First-principles data

## B2 Ca1 Hf1 O6 [R-3c, #167]
r2SCAN+rVV10 results
volume: 11.2 Å^3/atom

## Rh2CdMg3 [Cmmm]
r²SCAN results
formation energy: -0.38 eV per atom

## ordered In0.5Al0.5Se [C2/m, #12], on the lattice of InAlS2
r²SCAN results
remark: without LO-TO splitting
highest phonon wavenumber at q = 0 (without LO–TO splitting): 489 cm⁻¹

## Bi1 O4 Se2 Y3 [Amm2, #38]
revTPSS results
remark: doubtful: it includes the strain energy of another functional's geometry
formation energy: -2.65 eV per atom

## C1 Sn1 Ti3 [Pm-3m, #221]
LAK results
volume: 15.6 Å^3/atom

## Ag3 Bi1 Cd2 O6 [C2/m, #12], -3% biaxial strain in the (010) plane, other dimensions held
GGA-PBEsol results
remark: without LO-TO splitting
highest phonon wavenumber at q = 0 (without LO–TO splitting): 627 cm⁻¹

## GeBi2Te4 [R3m]
rVV10 results
remark: without LO-TO splitting
highest phonon wavenumber at q = 0 (without LO–TO splitting): 164 cm⁻¹
observed: GeBi2Te4 (R-3m): highest zone-centre phonon = 159.8 cm⁻¹ (single crystal, 4 K, Raman scattering)

## TaIrPdNi [I-4m2]
r²SCAN results
density of states within about 0.2 eV of the Fermi energy: 0.638 states/eV per atom
mean Fermi speed: 3.421 10⁵ m/s

## Mg2SiO4 [P-3m1], -2.4% uniaxial strain along [1-100]
r²SCAN results
volume: 10.3 Å^3/atom
observed: unstrained Mg2SiO4 (Pnma): volume = 10.37 Å³/atom (298 K, diffraction)

## Bi1 Ni2 [Fd-3m, #227]
SevenNet-0 (machine-learned potential) results
lowest zone-center optical phonon frequency (negative if imaginary): 41.62 cm⁻¹

## ZrRhPdPt [Pmmm]
HSE06 results
volume: 15.6 Å^3/atom

## ordered Ba0.2Sr0.6Ca0.2Te [Cm, #8]
GGA-PBEsol results
theoretical density: 4.951 g cm⁻³
nearest-neighbor distance averaged over all atoms: 3.255 angstrom
a-axis length: 15.51 angstrom
b-axis length: 4.678 angstrom
unit-cell parameter c: 11.46 angstrom
cell angle beta (conventional cell): 119.5 °

## Br1 Cs2 F5 K1 Mo1 [I4mm, #107]
HSE06 results
volume: 24.4 Å^3/atom

## ordered Mg0.5Cd0.5Se [R3m, #160]
vdW-DF2 results
volume: 30.0 Å^3/atom

## Ge1 Pt1 Sn1 [F-43m, #216]
GGA-PBEsol results
bulk elastic modulus: 118 GPa

## AuSnSb [P3m1]
r2SCAN+SOC results
formation energy: -0.06 eV per atom

## RaCd2Bi2 [P-3m1]
r²SCAN results
remark: without LO-TO splitting
highest phonon wavenumber at q = 0 (without LO–TO splitting): 109 cm⁻¹

## clausthalite (PbSe)
PET-OMat-S (machine-learned potential) results
volume: 30.0 Å^3/atom
observed: volume = 28.71 Å³/atom (diffraction)

## ordered In0.75Ga0.25P0.75As0.25 [Cm, #8], +2.4% biaxial strain in the (001) plane, other dimensions held
HSE06 results
remark: without LO-TO splitting
highest phonon wavenumber at q = 0 (without LO–TO splitting): 327 cm⁻¹

## rutile-type CrO2
SOGGA results
remark: not the ground state
density of states within about 0.2 eV of the Fermi energy: 0.717 states/eV per atom
highest spin moment of any atom: 1.737 Bohr magnetons

## B19′ NiTi
PET-OMAD-S (machine-learned potential) results
remark: without LO-TO splitting
highest phonon wavenumber at q = 0 (without LO–TO splitting): 257 cm⁻¹

## Pd1 Pt1 Rh1 Ta1 [I-4m2, #119]
r2SCAN+SOC results
formation energy: -0.63 eV per atom

## Mo1 P3 Sn1 Ta3 [Amm2, #38]
GGA-PBEsol results
formation energy: -0.57 eV per atom

## In6WO12 [R-3], +3% biaxial strain in the (0001) plane, other dimensions held
B3LYP results
theoretical minimum direct energy gap: 3.642 eV